DFT results

Task: estimate the r²SCAN result for Ta4Ru5Rh in C2/m.
Answer: volume 15.3 Å³ per atom

Task: estimate the r²SCAN result for monoclinic Co₇Al₂₂O₄₀ in C2.
Answer: volume 9.5 Å³ per atom

Task: estimate the r²SCAN result for triclinic Y₃BiO₇ in P1̄.
Answer: volume 13.8 Å³ per atom

Task: estimate the r²SCAN result for orthorhombic ordered HfSb₀.₅As₀.₅ in Amm2.
Answer: volume 21.2 Å³ per atom

Q: What does r2SCAN+rVV10 give for RbZr2OTeSe in P4/mmm?
A: The volume is 25.0 Å³ per atom.

Task: estimate the HSEsol result for CaBeC in P4/nmm.
Answer: volume 14.1 Å³ per atom

Q: What does optB86b-vdW give for Cs2La2GeS2 in R-3m?
A: The volume is 38.2 Å³ per atom.

Task: estimate the r2SCAN+rVV10 result for TlCl in Pm-3m.
Answer: volume 27.4 Å³ per atom
As measured, TlCl (Pm-3m) has a volume of 29.68 Å³/atom (diffraction).

Task: estimate the r2SCAN+D4 result for Sc6TaTe7I7 in P3.
Answer: volume 33.2 Å³ per atom

Q: What does r²SCAN give for Sc2B2Bi in P-6m2?
A: The volume is 15.6 Å³ per atom.

Q: What does r2SCAN+rVV10 give for orthorhombic Rb₂SnS₃ in Cmc2₁?
A: The volume is 30.7 Å³ per atom.

Q: What does r²SCAN give for orthorhombic scandium monogermanide in Pnma?
A: The volume is 19.0 Å³ per atom.